DFT results

1. NiWF₆ [R3̄, No. 148]: MACE-MPA-0 (machine-learned potential) bulk modulus 27 GPa
2. Ta₂AsPO₁₀ [P4̄m2, No. 115]: PBEsol bulk modulus 141 GPa
3. CeSH [P6₃/mmc, No. 194]: PBEsol (remark: without LO-TO splitting) top optical phonon 1141 cm⁻¹
4. ordered PbS₀.₅Se₀.₅ [C2/m, No. 12], (001) in-plane biaxial strain of -3%, no out-of-plane cell relaxation: LDA (remark: doubtful: the result may owe much to the strain of another method's geometry) calculated band gap 0.00 eV [experiment: unstrained PbS0.5Se0.5 (alloy, Fm-3m): band gap 0.33 eV (300 K)]